Crystal & Symmetry & System & Functional & Result & expt. \\
\hline
CrIr$_3$ & Pm-3m, #221 & +0.75% shear strain between [110] and [001] & DFT-HSE06 & computed bandgap 0.00 eV & - \\
rock-salt HgO & - & at 4 GPa & DFT-r2SCAN & mean atomic volume 14.1 Å³/atom & HgO (Imm2) at ambient pressure: volume 16.13 Å³/atom (diffraction) \\